Q: What does PBEsol give for the (111) surface of Ti2CuSb3 (P-4m2)?
A: The specific surface energy is 1.09 J m-2.

Q: What does HSE06 give for HoIn15Sb16 (Cm) (remark: 4f levels left out)?
A: The calculated band gap is 0.62 eV.

Task: estimate the r2SCAN+rVV10 result for orthorhombic CuCoCe2Ge4 (Amm2, orthorhombic).
Answer: mass per unit volume 7.70 g/cm³, decomposition energy (negative if stable) -7 meV/atom, E_coh 4.90 eV atom⁻¹ and electronic DOS g(EF) 0.60 per eV per atom

Task: estimate the HSE06 result for monoclinic AlCdCuTe3 (Cm, monoclinic).
Answer: mean atomic volume 30.0 Å3/atom

Task: estimate the HSE06 result for normal spinel Ga2MnO4.
Answer: εs 10.6

Task: estimate the r2SCAN result for monoclinic Zn3La4O9 (P2_1/c, monoclinic) (remark: with most of the surface rearranged).
Answer: average surface energy γ_avg of the Wulff particle 0.81 J m-2, dominant facet family's share of the equilibrium crystal shape (ECS) area 46 %, ECS flatness 1.1, elongation of the equilibrium morphology 1.002, Wulff crystal sphericity 0.89 and formation energy of a 5 nm nanoparticle -2.749 eV atom⁻¹

Task: estimate the RPBE result for the (012) surface of orthorhombic ZrHfN (Pmn2_1, orthorhombic) (remark: on the Hf side of (012), with the saddle 2.59 eV below the gas).
Answer: DFT-RPBE N2 dissociation barrier starting from the gas-phase molecule 0.00 eV

Q: What does r2SCAN with independent particles and HSE06's gap, at long wavelengths give for tetragonal ZnLa2BaO5 (I4/mcm, tetragonal) (gap: HSE06, wavelength: 589, thickness: 500)?
A: The independent-particle refractive index in the long-wavelength limit is 2.03 and the static birefringence Δn (IPA) is 0.016.

Task: estimate the r2SCANh result for monoclinic VIn7Cu8Se8S8 (C2, monoclinic).
Answer: max. atomic moment 1.78 Bohr magnetons and magnetisation μ0M 0.03 T

Task: estimate the r2SCAN result for a neutral scandium vacancy defect (VSc) in perovskite ScYO3.
Answer: change in net magnetic moment per vacancy 1 Bohr magnetons

Q: What does PBEsol give for rhombohedral TiHfC2 (R-3m, rhombohedral)?
A: The formation energy is -0.91 eV atom⁻¹.

Q: What does r2SCAN give for the (112) surface of tetragonal GaNdSi (I4_1md, tetragonal)?
A: The r²SCAN adsorption energy E_ads of molecularly adsorbed H2 is -0.18 eV.

Q: What does r2SCAN+rVV10 give for orthorhombic Sn7Ti3O20 (Cmmm, orthorhombic)?
A: The shear modulus G is 103 GPa and the elastic modulus (E) is 268 GPa.

Task: estimate the r2SCAN+rVV10 result for triclinic H12O4PtHfF12 (P-1, triclinic).
Answer: bulk elastic modulus 16 GPa

Task: estimate the PBEsol result for the (10-14) surface of mu-Ni6Nb7 (spin-unpolarized).
Answer: specific surface energy 2.76 J m-2

Q: What does r2SCAN+rVV10 give for monoclinic RuCo2Sc8 (C2/m, monoclinic)?
A: The magnetic moment per atom is 0.00 μB/atom.

Q: What does r2SCANh give for tetragonal BiLuO4 (P4/nbm, tetragonal)?
A: The formation energy is -2.16 eV atom⁻¹.

Q: What does r2SCAN give for the (010) surface of monoclinic Co3Y2Si5 (C2/c, monoclinic)?
A: The specific surface energy is 1.49 J m-2.

Q: What does r2SCAN give for Ca4LaBi3O (P-31m)?
A: The mean atomic volume is 27.9 Å3/atom.

Task: estimate the PBEsol result for interstitial C in Co7NiSi16 (Fm-3m) (remark: with one Co atom pushed out of its site).
Answer: binding energy of a single interstitial C atom -2.92 eV and volume change on inserting one C atom 6.5 Å3

Q: What does G₀W₀@r2SCAN (with r2SCAN's spin-orbit coupling added) give for Ag2CdSiTe2Se2 (C2)?
A: The calculated smallest direct gap from G0W0 with spin-orbit coupling is 1.31 eV and the calculated G₀W₀+SOC gap difference Eg(direct) − Eg(fundamental) is 0.00 eV.

Q: What does HSE06 give for chalcopyrite CdSiAs2 (I-42d, tetragonal)?
A: The calculated band gap is 1.44 eV.
In the lab, it shows a band gap of 1.55 eV.

Task: estimate the r2SCAN result for the (11-2) surface of triclinic Al15Ag16BTe8Se24 (P1, triclinic).
Answer: specific surface energy 0.41 J m-2

Q: What does r2SCAN give for the (110) surface of orthorhombic AlMnY (Imma, orthorhombic)?
A: The vacuum work function is 3.52 eV.

Task: estimate the r2SCAN result for the (001) surface of monoclinic Cu2Sc6O (P2_1/c, monoclinic).
Answer: vacuum work function 3.24 eV

Q: What does r2SCAN give for monoclinic TiZr5N6 (C2/m, monoclinic)?
A: The shear modulus G is 156 GPa and the elastic modulus (E) is 391 GPa.

Task: estimate the r2SCAN+rVV10 result for orthorhombic AlLa3Te6 (Cmc2_1, orthorhombic).
Answer: magnetic moment per atom 0.00 μB/atom

Task: estimate the r2SCAN+rVV10 result for the palladium interstitial (Pd_i) in orthorhombic Cd4SeS3 (Pmn2_1, orthorhombic).
Answer: binding energy of a single interstitial Pd atom -1.19 eV, volume change on inserting one Pd atom 7.8 Å3 and net cell magnetic moment change ΔM for one added Pd atom 0.00 Bohr magnetons

Q: What does HSE06 with spin-orbit coupling give for rhombohedral BiSb3Te6 (R3m, rhombohedral)?
A: The offset of the lowest direct bandgap above the fundamental bandgap (HSE06 hybrid functional with spin–orbit interaction) is 0.03 eV and the Eg(HSE06) − Eg(HSE06+SOC) is 0.41 eV.

Task: estimate the r2SCAN result for TiAg15 (P4/mmm).
Answer: magnetic moment per atom 0.00 μB/atom

Q: What does HSE06 give for spinel Al2CdO4 (remark: or more)?
A: The smallest HSE06-calculated vertical energy difference between the electron band and the next band near the CB edge is 3 eV.

Task: estimate the G0W0 with spin-orbit coupling result for Tl2HfSe3 (P21/m).
Answer: calculated band gap 1.24 eV